Within LDA, zinc on the sodium site (ZnNa) in KNa₂BN₂ (I4/mmm, tetragonal) (1 out of 10) is found to have a calculated largest energy gap near the Fermi level of 1.577 eV and a calculated ε(lowest unoccupied) − ε(highest occupied) of 0.000 eV. The (110) surface of zinc-blende GaAs (F-43m) (10.2 Å film) was studied in HSE06@PBE, where its calculated energy gap equals 1.41 eV. Experimentally, bulk GaAs (F-43m) has a band gap of 1.35 eV (direct). Within PBE, a neutral molybdenum-site vacancy (VMo) (site 1 of 3) in WMoSi₄ (P2, monoclinic) (36-atom supercell, referenced to the pure elements) (remark: doubtful: it includes the strain energy of another functional's geometry) is found to have a formation energy E_f of 2.73 eV. The (110) surface of Li3Cd (Fm-3m) (9.3 Å film) was studied in PBEsol, where its surface energy per unit area equals 0.66 J/m2. Within PBE, a TaVRu₂(110) slab (P4/mmm, tetragonal) (8.3-Å-thick slab) (remark: doubtful: it includes the strain energy of another functional's geometry) is found to have a surface energy per unit area of 2.59 J/m2. an orthorhombic palladium monosilicide(010) slab (6.9-Å-thick slab) was studied in PBE (remark: doubtful: it includes the strain energy of another functional's geometry), where its surface energy per unit area equals 1.38 J/m2. A neutral Ru-on-Pt antisite in Ru3Pt (Pm-3m) (32-atom cell, Pt-rich) was studied in PET-OMAD-S (machine-learned potential), where its formation energy E_f equals -0.07 eV. Within PBE+D3, a CdInAlO₄(112̄0) slab (R3m, rhombohedral) (6.6-Å-thick slab) (remark: doubtful: it includes the strain energy of another functional's geometry) is found to have a surface energy per unit area of 1.12 J/m2. a ZrTiSi₂(010) slab (Pmc2₁, orthorhombic) (5.1-Å-thick slab) was studied in LDA, where its WF equals 4.15 eV. VMoN2 (P-3m1) was studied in PBEsol, where its calculated energy gap equals 0.00 eV. A neutral interstitial fluorine atom (Fᵢ) in Li₂TaNbO₆ (R3, rhombohedral) (40-atom simulation cell) was studied in PBE, where its greatest distance moved by any host atom equals 0.360 Å. Within PBE0@PBE, CdZn₂Se₃ (P3m1, trigonal) is found to have a calculated largest energy gap near the Fermi level of 2.413 eV and a calculated ε(lowest unoccupied) − ε(highest occupied) of 2.413 eV. Within r²SCAN, the (010) surface of AlTaO4 (Pbcn) (5.6 Å film) is found to have an EA of 2.79 eV. Silver on the tin site (AgSn) (site 2 of 2) in a sheet of CdSn₃O₄ (dopant: Ag, 8.33%) was studied in PBE, where its N(E) within ~0.4 eV of EF equals 0.171 states/eV per atom. Within HSE06@PBE, a hexagonal zinc(II) selenide(101̄0) slab (7.0-Å-thick slab) is found to have a VBM depth below vacuum of 6.41 eV. In experiments on ZnSe (F-43m), the ionisation energy is 6.7 eV (sum of band gap and electron affinity). A neutral interstitial oxygen atom (Oᵢ) in ZrSnTe₄ (P3m1, trigonal) (24-atom supercell, referenced to the pure elements) was studied in SevenNet-0 (machine-learned potential) (remark: doubtful: it includes the strain energy of another functional's geometry), where its formation energy E_f equals -2.57 eV. a copper indium sulfide(112̄0) slab (P3m1, trigonal) (3.9-Å-thick slab) was studied in PBE+D3(BJ), where its VBM depth below vacuum equals 5.18 eV. In experiments on CuInS2 (I-42d), the ionisation energy is 5.05 eV. The (11-20) surface of CoAgSi4 (R-3m) (7.6 Å film) was studied in PBEsol, where its WF equals 4.81 eV. Within r²SCAN, a Cd₅S₄Se(112̄0) slab (R3m, rhombohedral) (4.2-Å-thick slab) (remark: doubtful: it includes the strain energy of another functional's geometry) is found to have a surface energy per unit area of 0.37 J/m2. Within PBEsol+D3(BJ), β-tin-type indium(III) antimonide (I4̄m2, tetragonal) (-1% biaxial strain in the (001) plane) is found to have a N(E) within ~0.4 eV of EF of 0.396 states/eV per atom. Te substituting for Br in HgBrI (P-4m2) (25% Te) was studied in PBE+D3(BJ), where its calculated largest energy gap near the Fermi level equals 0.492 eV and its calculated ε(lowest unoccupied) − ε(highest occupied) equals 0.053 eV. Measurements on undoped HgBrI (alloy, Cmc21) find a band gap of 2.7 eV (approximate absorption edge from UV-vis diffuse reflectance). Mn3FeCo4B4 (Amm2) was studied in PBE, where its net magnetic moment μ equals 0.77 μB/atom. Within LDA, Mg substituting for Zn in ZnAl2O4 spinel (Fd-3m) (1 in 4) is found to have an energy of substitution of -2.61 eV. Phosphorus on the oxygen site (PO) in t-zirconium dioxide (1 out of 16) was studied in HSE06@PBE, where its calculated ε(lowest unoccupied) − ε(highest occupied) equals 1.399 eV, its total spin moment ms of the cell equals 1 Bohr magnetons and its largest atomic spin magnetic moment equals 0.236 Bohr magnetons. a W₅Mo(010) slab (Cmmm, orthorhombic) (6.8-Å-thick slab) was studied in EAM (force field), where its surface energy per unit area equals 2.50 J/m2. Within PBE+D3(BJ), a neutral tellurium-site vacancy (VTe) (site 2 of 6) in BiSb₃Te₆ (P1, triclinic) (30-atom supercell, referenced to the pure elements) is found to have a formation energy E_f of 1.59 eV. Within PBE, a ReCoP(010) slab (Pnma, orthorhombic) (5.7-Å-thick slab) is found to have a mean nearest-neighbour distance of 2.266 Å, a film thickness measured between the outermost atomic centers of 3.966 Å and a shortest nearest-neighbor distance of 2.204 Å. Within r²SCAN, Zn substituting for Pt (site 2 of 2) in TaPt3 (Pmmn) (4.17% Zn) is found to have a N(E) within ~0.4 eV of EF of 0.450 states/eV per atom. Within PBE, Cl substituting for S (next to 1 Nb, 1 Ta and 1 W) in a sheet of TaNbW2S8 (1 in 24) is found to have a unit-cell parameter a of 6.545 Å, a cell parameter along the b axis of 11.37 Å, a thickness t measured between outermost atomic centres of 3.224 Å, a mean distance between the dopant and its 3 nearest neighbours of 2.529 Å and a ΔA_atom/A_atom of -0.123 %. Neutral antisite antimony on the bismuth sublattice (SbBi) in In₂SbBi (R3m, rhombohedral) (in-plane biaxial strain of +0.8%, (0001) orientation (pseudocubic {111}), 28-atom simulation cell, elemental phases as reference) was studied in LDA (remark: doubtful: it includes the strain energy of another functional's geometry), where its formation energy E_f equals -0.18 eV. stannite Cu2HgGeS4 (I-42m) (under +1.5% of biaxial strain in the (001) plane) was studied in LDA, where its calculated ε(lowest unoccupied) − ε(highest occupied) equals 0.000 eV. Chlorine on the sulfur site (ClS) (next to 2 Hf and 1 Zr) in a sheet of HfZrS₂Te₂ (1 out of 12) was studied in PBE (remark: doubtful), where its WF equals 4.60 eV.